DFT results

HSE06 predicts that PbZnS2 (lead zinc sulfide) (P-6m2, no. 187) has a calculated electronic band gap of 0.75 eV.

TPSS gives Pb2ScTaS6 (lead scandium tantalum sulfide) (C2/m, no. 12) (+1% uniaxial deformation along [100]) a calculated electronic band gap of 0.69 eV.

r2SCAN gives LiBiHf2O6 (lithium bismuth hafnium oxide) (P4/mmm, no. 123) a calculated electronic band gap of 2.45 eV.

HSE06 gives PbHg2ZnTe4 (lead mercury zinc telluride) (Pmm2, no. 25) (+1% isotropic strain within the (001) plane) a calculated electronic band gap of 0.70 eV.

PBE gives Ba2MgS3 (barium magnesium sulfide) (P-6, no. 174) a calculated electronic band gap of 1.40 eV.

GW (G₀W₀@PBE) gives α-lithia a calculated electronic band gap of 7.38 eV. Experimentally, it has an optical gap of 6.6 eV (optical absorption).

PBEsol gives a two-dimensional (2D) nanosheet of lead dichloride (PbCl2) a calculated electronic band gap of 2.96 eV.

RPBE gives ordered In0.5Sc0.5N (P4/mmm, no. 123) a calculated electronic band gap of 0.28 eV.